| formula | symmetry | system | functional | remark | result | expt. |
|---|---|---|---|---|---|---|
| TiS₂ (titanium sulfide) | P3̄m1, #164 | - | PBE+D3(BJ) | - | V/N 17.9 Å³ per atom | volume 19.14 Å³/atom (diffraction) |
| zinc blende HgTe | - | - | PBEsol | - | V/N 34.8 Å³ per atom | volume 33.50 Å³/atom (diffraction) |
| PtSi (platinum silicide) | P6₃mc, #186 | - | SevenNet-l3i5 (machine-learned potential) | doubtful: it relaxed to a cell whose proportions differ from the given one's by over 8% | V/N 18.8 Å³ per atom | PtSi (Pnma): volume 14.79 Å³/atom (diffraction) |
| PbTiO₃ (lead titanium oxide) | Imma, #74 | - | PBE | - | computed bandgap 1.58 eV | - |
| tetradymite-type Sb₂SeTe₂ | - | - | rev-vdW-DF2 | - | V/N 30.8 Å³ per atom | volume 30.32 Å³/atom (302 K, diffraction) |
| Hf3Nb3Al2C4 | P3m1 | at 6 GPa | PBEsol | - | D(E) averaged from about 0.4 eV below to about 0.4 eV above EF 0.314 states/eV per atom | - |
| cubic CsPbF3 | Pm-3m | - | PW91 | - | directionally averaged hole effective mass (harmonic mean) 0.376 m0 | - |
| Fe | Fm3̄m, #225 | - | PBEsol | doubtful | single-crystal elastic constant C44 266.0 GPa; VRH Poisson's ratio 0.253; polycrystalline longitudinal sound velocity 7.798 km/s; isotropic aggregate VS 4.487 km/s; θD from the mean sound velocity 691.9 K | Fe (Im-3m): Poisson's ratio 0.29 (Armco iron), longitudinal speed of sound 5920 m/s (acoustic wave velocities), transverse speed of sound 3.23 km/s (293 K, isotropic solid); Fe (α, Im-3m): Debye temperature 470 K (bulk) |
| alpha-Sn | Fd-3m | at 2 GPa | PBE | - | D(E) averaged from about 0.2 eV below to about 0.2 eV above EF 0.058 states/eV per atom | - |
| La-Pt-Bi compound La₃Pt₃Bi₄ | I4̄3d, #220 | - | r²SCAN | - | V/N 26.8 Å³ per atom | - |
| Al2NP | R3m | +1% uniaxial strain along [1-100] | LAK | doubtful: so small a gap may close between the k-points | computed bandgap 0.09 eV | - |
| Al₅C₃N | P6₃/mmc, #194 | - | PBEsol | - | frequency of the lowest Γ-point optical mode (negative values denote imaginary frequencies) 86.83 1/cm; ε∞ (isotropic average) 7.260; zero-frequency electronic refractive index (directional average) 2.695; optical birefringence (extraordinary minus ordinary) 0.159 | - |
| Ta₅NbN₆ (tantalum niobium nitride) | R3, #146 | - | MACE-MPA-0 (machine-learned potential) | doubtful: it relaxed to a cell whose proportions differ from the given one's by over 8%; without LO-TO splitting | highest phonon wavenumber at q = 0 (without LO–TO splitting) 447 1/cm | - |
| SnSi₂ (tin silicide) | P6/mmm, #191 | - | PET-OMAD-S (machine-learned potential) | - | structural energy difference relative to the P3̄m1 form 157.0 meV atom⁻¹ | - |
| CsKNb₂O₆ (cesium potassium niobium oxide) | P4/mmm, #123 | - | r²SCAN | - | CBM effective mass 0.42 m0 | - |
| SnGe₁₃ (tin germanide) | Cm, #8 | - | GFN1-xTB (tight binding) | - | Hill shear modulus 32.02 GPa; Young's modulus (Voigt–Reuss–Hill average) 83.19 GPa | - |